DFT results

r2SCAN+rVV10 run on thallium praseodymium telluride TlPrTe₂ (space group R3̄m, no. 166) (remark: 4f moments left out) finished: net magnetization = 0.00 Bohr magnetons per atom
r2SCAN run on Ba2SrGe2O7 (space group I4/mmm), (001) surface finished: E_vac − E_VBM (semilocal DFT) = 3.01 eV, depth of the conduction band minimum below the vacuum level in semilocal DFT = 0.87 eV
r2SCAN run on IrP₃O₉ (space group Cc, no. 9) finished: net magnetization = 0.00 Bohr magnetons per atom
PBEsol run on Ni4Zn2AlGe (space group P4/mmm) finished: net magnetization = 0.00 Bohr magnetons per atom
r2SCAN+rVV10 run on LiInAlSbO₆ (space group Pna2₁, no. 33) finished: formation enthalpy = -2.21 eV atom⁻¹
r2SCAN run on KTaTeO₆(301) slab (space group Imma, no. 74) (remark: may be polar) finished: surface energy = 1.17 J m⁻²
r2SCAN run on potassium dihydrogen vanadate (KVO₂(OH)₂) (space group Fdd2, no. 43) finished: net magnetization = 0.00 Bohr magnetons per atom
r2SCAN run on lithium titanium oxide LiTi₃O₄ (space group P3̄1m, no. 162) (remark: the magnetic order is undecided) finished: net magnetization = 0.25 Bohr magnetons per atom
PBEsol run on zirconium molybdenum gallium boride Zr₃Mo₂Ga₃B (space group P6₃/mcm, no. 193), (0001) surface finished: work function = 4.07 eV
RPBE run on Tc₃Co intermetallic (space group Pmm2, no. 25), (010) surface finished: E_ads(N) from RPBE = -1.30 eV
PBEsol run on Hf₅Ge₃B(0001) slab (space group P6₃/mcm, no. 193) finished: surface energy = 2.16 J m⁻²
r2SCAN run on Mn₅FeCo₆ intermetallic (space group Cmmm, no. 65), (110) surface finished: surface energy = 2.46 J m⁻²
HSE06 run on iron(III) niobate (FeNbO₄) (space group I4₁md, no. 109) finished: computed smallest direct gap = 3.52 eV, ρ = 5.33 g/cm^3, energy above the convex hull of competing phases = 52 meV/atom [experiment: FeNbO4 (alloy, Pbcn): band gap 2.08 eV (photoelectrochemical spectral response)]
r2SCAN run on W3B2C2 (space group P63/mmc), dilute Cu solute finished: Cu solution enthalpy = 3.65 eV, heat of solution of copper at its solubility limit = 3.65 eV, volume change per Cu solute atom = -1.6 Å³, enthalpy of solution at saturation relative to that from the pure element = 0.00 eV
r2SCAN run on copper gold silicide Cu₁₁Au₇Si₂ (space group C2, no. 5), (100) surface finished: surface energy = 1.20 J m⁻²
r2SCAN run on Th₂Ni₁₁Zn₆ intermetallic (space group R3̄m, no. 166) finished: bulk modulus K = 150 GPa
r2SCAN run on Zr₄W₃Re₅ intermetallic (space group Amm2, no. 38), (001) surface finished: surface energy = 2.90 J m⁻²
r2SCAN run on niobium molybdenum oxide NbMo₂O₆ (space group P4₂/mnm, no. 136) finished: G-modulus = 91 GPa, modulus of elasticity in tension = 240 GPa
r2SCAN+rVV10 run on LiSr3AlSb2Se2 (space group P2/m) finished: volume = 28.9 Å^3/atom
r2SCAN+U run on V₂Si₄O₁₃ (space group C2, no. 5), element: Li finished: Li insertion capacity = 62 mAh/g
r2SCAN run on rubidium niobium oxide Rb₃Nb₈O₁₂ (space group I4/mmm, no. 139), (001) surface finished: work function = 1.25 eV
r2SCAN+rVV10 run on GaCl3 (space group Cmce), (001) surface (remark: about 0.4 eV more on a face of like energy) finished: depth of the conduction band minimum below the vacuum level in semilocal DFT = 3.73 eV, E_vac − E_VBM (semilocal DFT) = 8.13 eV
r2SCAN run on Re₃TcGa₂Al₂Si₄ (space group P4mm, no. 99) finished: bulk modulus K = 219 GPa
r2SCAN run on lithium zirconium nitride Li₁₇Zr₉N₁₇ (space group R3m, no. 160) finished: formation enthalpy = -1.27 eV atom⁻¹